Calculated properties

crystal & symmetry & case & functional & remark & top zone-centre optical mode [1/cm] & measured \\
\hline
Co$_5$Pd & R32 & - & SevenNet-0 (machine-learned potential) & without LO-TO splitting & 242 & - \\
ordered In$_{0.5}$Al$_{0.5}$P & P$\bar{4}$m2 & +1.6% biaxial strain parallel to (001), zero out-of-plane strain & DFT (LDA) & without LO-TO splitting & 399 & - \\
Sb$_2$SeTe$_2$ & - & 2D sheet, +3.6% in-plane biaxial strain & DFT-PBEsol & without LO-TO splitting & 170 & - \\
Ba$_3$PbHf$_2$O$_9$ & P4/mmm & - & MACE-MPA-0 (machine-learned potential) & without LO-TO splitting & 707 & - \\
Mg2SSe & R-3m & +1.2% biaxial strain in the (11-20) plane & DFT-PBEsol & without LO-TO splitting & 339 & - \\
Sn2GeSi & Pmm2 & +2% biaxial strain in the (001) plane & GFN1-xTB (tight binding) & without LO-TO splitting & 339 & - \\
InTaO4 & Cmmm & +2% biaxial strain in the (100) plane, other dimensions held & DFT-PBE & without LO-TO splitting & 741 & unstrained InTaO4 (P2/c): highest zone-centre phonon 829 cm⁻¹ (powder, Raman scattering) \\
ordered GaAs$_{0.75}$P$_{0.25}$ & P$\bar{4}$3m & same cell size and shape as In$_4$As$_3$P & DFT-PBE & doubtful; without LO-TO splitting & 219 & - \\
PbZnS$_2$ & R$\bar{3}$m & - & DFT-PBEsol & without LO-TO splitting & 267 & - \\
zinc-blende gallium bismuthide & - & at 2 GPa & PET-OMAD-S (machine-learned potential) & without LO-TO splitting & 184 & - \\
W$_3$Nb$_3$Co$_7$ & R3m & - & PET-OMat-S (machine-learned potential) & without LO-TO splitting & 350 & - \\
anti-Ruddlesden-Popper Sr$_4$Sb$_2$O & I4/mmm & - & DFT-PBEsol & without LO-TO splitting & 302 & - \\
ordered Nb$_{1.5}$Ta$_{1.5}$Al & R32 & - & PET-OMAD-S (machine-learned potential) & without LO-TO splitting & 282 & - \\
KLi$_2$BN$_2$ & I4/mmm & (110) in-plane biaxial strain of +0.5% & DFT (LDA) & without LO-TO splitting & 1710 & - \\
TaSnTe$_4$ & - & 2D sheet, +2% in-plane biaxial strain & PET-OMAD-S (machine-learned potential) & without LO-TO splitting & 175 & - \\
CuPt-type In$_{0.5}$Ga$_{0.5}$As & - & (0001) in-plane biaxial strain of +1% & PET-OMAD-S (machine-learned potential) & without LO-TO splitting & 238 & - \\